DFT results

- Mg2Ti3NbSn2 [Pmm2]: DFT (r2SCAN) magnetic moment 0.06 μ_B/atom
- Tl2CaTe2 [R-3m]: hybrid DFT (HSE06) calculated Eg 1.02 eV
- Li3VO4 [Pmn21]: hybrid DFT (HSE06) calculated smallest valence-to-conduction band separation at the same k-point 5.81 eV [experimental value: optical gap = 3.87 eV (single crystal, UV-visible transmission edge)]
- Ba₂MnSbO₆ [Fm-3m]: DFT (PBE) maximum on-site magnetic moment 3.11 μ_B, μ0M 0.00 T, absolute DOS spin polarization at EF 0.0 %, energy change from FM to the most stable non-FM ordering -13 meV per magnetic atom